Computed values

[DFT-PBEsol] BaSrCa2As2O (I4mm, no. 107) (remark: doubtful): static dielectric constant κ = 22.6
[DFT-PBEsol] Na2AcScSe4 (P2/m): static dielectric constant κ = 20.9
[DFT-PBEsol] chalcopyrite AgGaS2 (I-42d) (remark: doubtful): static dielectric constant κ = 10.2; vs experiment: static permittivity 8.41 (average over crystal directions)
[DFT-r2SCAN] Y2O3 (Pbcn), at 5 GPa: static dielectric constant κ = 17.3; vs experiment: Y2O3 (Ia-3): static permittivity 15 (gate dielectric)
[DFT-PBEsol] HgBe3S2Se2 (Cmm2, no. 35): static dielectric constant κ = 10.3
[DFT-r2SCAN] ordered Mg0.25Cd0.75S (P3m1, no. 156), uniaxial strain ∥ [0001]: -1.5%: static dielectric constant κ = 8.1
[DFT-PBEsol] LiNbTe2 (P63/mmc, no. 194) (remark: doubtful): static dielectric constant κ = 19.4
[DFT-r2SCAN] LaScAg2F8 (I4/mmm): static dielectric constant κ = 11.3
[DFT-r2SCAN] YWN3 (R3c), at 5 GPa: static dielectric constant κ = 70.0
[DFT-r2SCAN] ZnAl2S4 (P-42m): static dielectric constant κ = 7.7
[DFT-PBEsol] InGa2AlP4 (P-42m): static dielectric constant κ = 12.5
[r2SCAN+D3(BJ)] zinc-blende MgSe (F-43m): static dielectric constant κ = 6.6